{"formula": "gamma-copper monobromide", "observed": "longitudinal speed of sound 3.33 km/s (single crystal, low temperature, resonant Brillouin scattering), Debye temperature 163 K (from elastic constants, from the elastic constants measured by Hanson et al.)", "xc": "MACE-MPA-0 (machine-learned potential)", "polycrystalline longitudinal sound velocity [km/s]": 3.294, "polycrystalline shear wave velocity [km/s]": 1.540, "Debye temperature ΘD from the average sound velocity [K]": 179.6}
{"formula": "Ti2V2CN", "sg": "No. 12", "case": "(001) plane strained biaxially by +0.5%", "xc": "r²SCAN", "mean atomic volume [Å³/atom]": 11.8}
{"formula": "SnO (tin(II) oxide)", "case": "two-dimensional (2D) nanosheet, uniaxially strained by +1.5% along a shortest lattice vector", "xc": "r²SCAN", "CBM effective mass [m_0]": 0.99}
{"formula": "ZrNbN2", "sg": "No. 187", "case": "uniaxially strained by +2.4% along [11-20]", "xc": "PET-OMat-S (machine-learned potential)", "energy relative to the unstrained structure [meV/atom]": 7.976, "longitudinal stress in uniaxial tension (+) or compression (−) [GPa]": 9.447}
{"formula": "GeBiSb3Te7", "sg": "No. 156", "xc": "GGA-PBEsol", "remark": "doubtful: it includes the strain energy of another functional's geometry", "E_f [eV atom⁻¹]": -0.15}
{"formula": "MgCd3ZnTe5", "sg": "Cm", "case": "+2% biaxial strain in the (001) plane", "xc": "r²SCAN", "unit-cell parameter a [angstrom]": 15.41, "lattice parameter b [angstrom]": 4.644, "cell parameter along the c axis [angstrom]": 11.13, "crystal density [g cm⁻³]": 5.188, "average distance from each atom to its closest neighbor [angstrom]": 2.766, "smallest first-neighbour distance of magnesium [angstrom]": 2.799}
{"formula": "SrTiO3 (strontium titanium trioxide)", "sg": "No. 99", "xc": "LDA (VWN)", "remark": "doubtful: it includes the strain energy of another functional's geometry", "energy relative to the R3m phase [meV/atom]": -0.17}
{"formula": "PtGe2 (platinum digermanide)", "sg": "No. 139", "xc": "vdW-DF-cx", "remark": "doubtful: it includes the strain energy of another functional's geometry", "E_f [eV atom⁻¹]": 0.00}